First-principles data

MgSc2SnN4 [I-42m, #121] by PBEsol (remark: without LO-TO splitting) -> top optical phonon 628 cm-1
wurtzite zinc sulphide [P63mc, #186] by PBEsol (remark: without LO-TO splitting) -> top optical phonon 337 cm-1; vs measured: ZnS (F-43m): highest zone-centre phonon = 277 cm⁻¹ (Raman scattering at room temperature)
orthorhombic yttrium indium oxide, +1.5% (001) biaxial strain by CHGNet 0.3.0+D3(BJ) (machine-learned potential) (remark: without LO-TO splitting) -> top optical phonon 580 cm-1; vs measured: unstrained YInO3 (P63cm): highest zone-centre phonon = 611 cm⁻¹ (powder, 295 K, Raman)
MnAl (manganese aluminum) [Pm-3m, #221], biaxially strained by +2% in the (111) plane, cell otherwise fixed by HSE06 (remark: without LO-TO splitting) -> top optical phonon 284 cm-1
CaAl2Si2-type BaCd2As2 [P-3m1, #164], at 1 gigapascals by PBEsol (remark: without LO-TO splitting) -> top optical phonon 171 cm-1
CdHg2ZnTe4 [P-4m2], +2% biaxial strain in the (110) plane by Stillinger-Weber (force field) (remark: without LO-TO splitting) -> top optical phonon 253 cm-1
α-mercuric sulfide, -1.6% (11-20) biaxial strain by r2SCAN+D3(BJ) (remark: without LO-TO splitting) -> top optical phonon 342 cm-1; vs measured: unstrained HgS (cinnabar, P3121): highest zone-centre phonon = 347.6 cm⁻¹ (powder, Raman spectroscopy)
Sc2Ni2Si [Immm, #71] by HSE12s (remark: without LO-TO splitting) -> top optical phonon 369 cm-1
LaCuSi [P63/mmc, #194], uniaxial strain ∥ [11-20]: -4.5% by PET-OMat-S (machine-learned potential) (remark: without LO-TO splitting) -> top optical phonon 302 cm-1
InGaBi2 [P3m1, #156] by PET-OMAD-S (machine-learned potential) (remark: without LO-TO splitting) -> top optical phonon 165 cm-1
In4Al3P6As [Cm, #8] by r²SCAN (remark: without LO-TO splitting) -> top optical phonon 436 cm-1
V4Mo3W [Fmmm] by HSE06 (remark: without LO-TO splitting) -> top optical phonon 309 cm-1